Computed values

Calculations on MgMoN2 (P63/mmc) (+1.5% biaxial strain in the (0001) plane) with DFT (PBEsol) yield a cell length a of 2.942 Å, a lattice constant c of 10.45 Å, a calculated density of 6.283 g cm⁻³, an avg. NN distance rNN of 2.133 Å, a shortest center-to-vertex distance in the Mo coordination polyhedron of 2.124 Å and a maximum first-shell bond length around molybdenum of 2.124 Å. Experiment gives unstrained MgMoN2 (P63/mmc) a = 2.924 Å (powder XRD). Calculations on W5TiN6 (P3m1) with DFT (PBEsol) yield a volume per atom of 11.6 Å³ per atom. With HSE06 hybrid DFT, we obtain for Nb2PdSe4 (C2/m) (on the lattice of Nb2PdTe4) a calculated E_gap of 0.00 eV. Calculations on In3P2Sb (I4/mmm) (at 2 GPa) with r2SCAN meta-GGA yield a cell length a of 4.023 Å, a lattice constant c of 16.89 Å, a calculated density of 6.418 g cm⁻³, an avg. NN distance rNN of 2.710 Å, a shortest center-to-vertex distance in the Sb coordination polyhedron of 2.845 Å and a maximum first-shell bond length around antimony of 2.973 Å. With PET-MAD-S 1.6+D3(BJ) (machine-learned potential), we obtain for ZnB2C8N8 (zinc tetracyanoborate) (P-3m1) a C44 of 11.27 GPa and a νH of 0.279. Calculations on LiScHfCoCu2Al3 (Pm) with BEEF-vdW yield a volume per atom of 15.5 Å³ per atom. Calculations on ordered Sc0.25Ga0.5Al0.25N (Pm) (at 2 GPa) with r2SCAN meta-GGA yield a volume per atom of 11.8 Å³ per atom. With PET-OMat-S (machine-learned potential), we obtain for GeSb2Se4 (I-4m2) a lowest zone-center optical phonon frequency (negative if imaginary) of -131.9 cm^-1. With DFT (PBEsol), we obtain for La5ScSb6 (C2/m) a ΔHf of -1.17 eV per atom. Calculations on TiZnGa (P6_3/mmc) with HSE06 hybrid DFT yield a DOS near EF (about ±0.2 eV) of 0.348 states/eV per atom. Calculations on FrAuCu2S2 (C2/m) with BEEF-vdW yield an electron band mass of 0.45 m_0. With r2SCAN meta-GGA, we obtain for SnSeO5 (C2/c) a median ħω of optical transitions of 9.384 eV. With DFT (PBEsol), we obtain for AlB5N6 (P3m1) a calculated direct band gap of 4.431 eV. With r2SCAN meta-GGA, we obtain for Mg2Ir3Ga (R-3m) (on the lattice of Mg2Co3Ga) a B0 of 334 GPa. With SevenNet-0 (machine-learned potential), we obtain for BaMgAsH (P4/nmm) a modulus of rigidity (Hill average) of 20.12 GPa, a modulus of elasticity (Hill average) of 51.83 GPa, a C11 of 86.73 GPa, a C12 of 30.06 GPa, a C13 of 28.61 GPa and a C33 of 42.57 GPa. Calculations on CoAg (R-3m) (+1.6% biaxial strain in the (0001) plane) with DFT-LDA yield a volume per atom of 13.5 Å³ per atom.